Calculated properties

According to BEEF-vdW, the (110) surface of BaCaZnIn (space group F-43m) (11.1 Å film) has a workfunction of 3.04 eV. At the r2SCAN+SOC level, a Cd_Mg center in Mg-Rh-Zn-In compound MgRh4Zn2In (space group P4/mmm) (1 out of 4) shows an energy of substitution of 0.93 eV. According to r2SCAN+D4+SOC, the (100) surface of BiF3 (space group Cmcm) (9.5 Å film) (remark: doubtful: it includes the strain energy of another functional's geometry) has a surface energy of 0.59 J/m². At the HSE06 level, a Zn_In center in Ca-In compound Ca5In2 (space group C2/c) (1 out of 8) shows a DOS within ~0.4 eV of E_F of 0.496 states/eV per atom. According to mBEEF, a S_Se center (site 3 of 3) in SbSe (space group P-3m1) (1 out of 24) (remark: doubtful: it includes the strain energy of another functional's geometry) has an energy of substitution of 0.02 eV. At the MACE-MPA-0 (machine-learned potential) level, cesium vanadium sulfide (CsVS3) (space group P-1) (remark: doubtful: it relaxed to a cell whose proportions differ from the given one's by over 8%) shows a formation energy of -0.99 eV atom⁻¹. According to HISS+SOC, the (001) surface of SrAg2GeS4 (space group I222) (7.6 Å film) has a calculated energy band gap of 3.10 eV. In experiments on bulk SrAg2GeS4 (tetragonal Ag2BaGeS4 type, I-42m), the band gap is 1.73 eV (powder, diffuse reflectance). At the LDA level, a Nb_Mo center in ZrMoS2Te2 (space group P3m1) (1 out of 4) shows a DOS within ~0.4 eV of E_F of 0.442 states/eV per atom. According to r2SCAN+rVV10, a Si_Sn center in 2H-SnS2 (space group P-3m1) (5.56% Si-doped) has a lattice constant a of 3.642 Å, a unit cell dimension c of 5.962 Å, an average nearest-neighbor distance at the 6-coordinate dopant site of 2.371 Å and a relative change in volume per atom of -1.069 %. According to WC, Cu2InAlS4 (space group I-42m) (remark: doubtful: it includes the strain energy of another functional's geometry) has a formation energy of -0.68 eV atom⁻¹. At the r2SCAN level, Hf2ZrSiC4 (space group P3m1) shows an orientationally averaged effective hole mass (harmonic average) of 0.935 m_0. At the r2SCAN level, the (100) surface of silver copper aluminum telluride (AgCuAl2Te4) (space group I-42m) (slab thickness = 12.1 Å) shows an electron affinity of 4.32 eV.